PBEsol predicts that Tl3OI (#221) (remark: doubtful) has a lowest optical phonon at the zone centre (negative if imaginary) of -265.4 cm⁻¹. r²SCAN predicts that W4Nb3Mo (#8) (+1.5% isotropic strain within the (001) plane) has a volume of 17 Å³/atom. PBEsol predicts that ordered Mg0.5Hg0.25Zn0.25Te (#160) has a hole mass (harmonic mean over directions) of 0.170 m_e, a shear modulus (Hill average) of 13.85 GPa, a Young's modulus (Hill average) of 37.27 GPa, an elastic constant C11 of 62.17 GPa and an elastic constant C12 of 30.25 GPa. PET-MAD-S 1.6 (machine-learned potential) predicts that MgSc4Zr (#123) has a volume of 24 Å³/atom. PBEsol predicts that SrC2-II (C2/c) has a highest zone-centre vibration of the computed cell of 1875 cm⁻¹. r²SCAN predicts that ZnHfN2 (I-42d) has a lowest optical phonon at the zone centre (negative if imaginary) of 136.5 cm⁻¹, a mean lattice thermal conductivity at 300 K of 21.32 W/(m K), a lattice thermal conductivity across the c axis at 300 K of 20.39 W/(m K), a lattice thermal conductivity along the c axis at 300 K of 23.18 W/(m K) and a mean lattice thermal conductivity at 300 K with a single isotope of each element of 22.60 W/(m K). HISS predicts that LiInS (#63) has a computed smallest direct gap of 0.859 eV and a hole mass (harmonic mean over directions) of 0.166 m_e. MACE-MPA-0 (machine-learned potential) gives zinc metagermanate (ZnGeO3) (#15) a volume of 12 Å³/atom. HISS predicts that In7PAs6 (#160) has a computed smallest direct gap of 0.785 eV. PBEsol predicts that Zr6N2O (#162) has a resistivity at 300 K of 68 μΩ cm. SevenNet-0 (machine-learned potential) predicts that TiNbCoSi2 (#119) has a volume of 15 Å³/atom. HSE06 gives PbTe2 (#140) (sheared by +4.5% between the [110] and [001] axes) an energy relative to the unstrained cell of 4.441 meV/atom and a shear stress of 0.955 GPa. PBEsol predicts that ordered Cd0.2Hg0.8S (#82) has a shear modulus (Hill average) of 15.97 GPa, a Young's modulus (Hill average) of 44.04 GPa, an elastic constant C11 of 77.51 GPa, an elastic constant C12 of 49.06 GPa, an elastic constant C13 of 54.86 GPa and an elastic constant C33 of 71.63 GPa. r²SCAN+SOC predicts that AuCuF6 (#148) (sheared by +3% between the [0001] and [11-20] axes) has an energy relative to the unstrained cell of 1.150 meV/atom and a shear stress of 0.882 GPa. PET-OMat-S (machine-learned potential) gives tellurium dioxide (TeO2) (#5) (at 6 gigapascals) a volume of 14 Å³/atom. Measurements on TeO2 (P41212) at ambient pressure find a volume of 14.70 Å³/atom (diffraction). r²SCAN gives MgCa2F6 (P-31m) a hole mass (harmonic mean over directions) of 2.209 m_e.